DFT results

RbYTe2 in P-3m1, no. 164 was studied in SG4, where its static k value equals 13.2. In the lab, CO2 (Pa-3) shows a static permittivity of 2.12 (polycrystal, 96% dense, time-domain reflectometry). CO2 in Ibam was studied in DFT (PBEsol), where its static k value equals 8.8. K2InBiCl6 in R3 was studied in r2SCAN meta-GGA, where its static k value equals 18.2. RbLiCdSeS in C2221 was studied in DFT (PBEsol), where its static k value equals 11.1. Within r2SCAN meta-GGA, ordered Sr0.5Ca0.5O in I41/amd, no. 141 is found to have a static k value of 20.1. Ag3VSe4 in P-43m, no. 215 was studied in DFT (PBEsol) (remark: doubtful), where its static k value equals 7.7. As measured, Sr2P2O7 (α, Pnma) has a static permittivity of 7.1 (ceramic, at microwave frequency). Within DFT (PBEsol), Sr2P2O7 in C2/m, no. 12 is found to have a static k value of 7.9. vacancy-ordered double perovskite Cs2HfBr6 in Fm-3m, no. 225 (initial space group I4/m) was studied in DFT (PBEsol), where its static k value equals 7.4.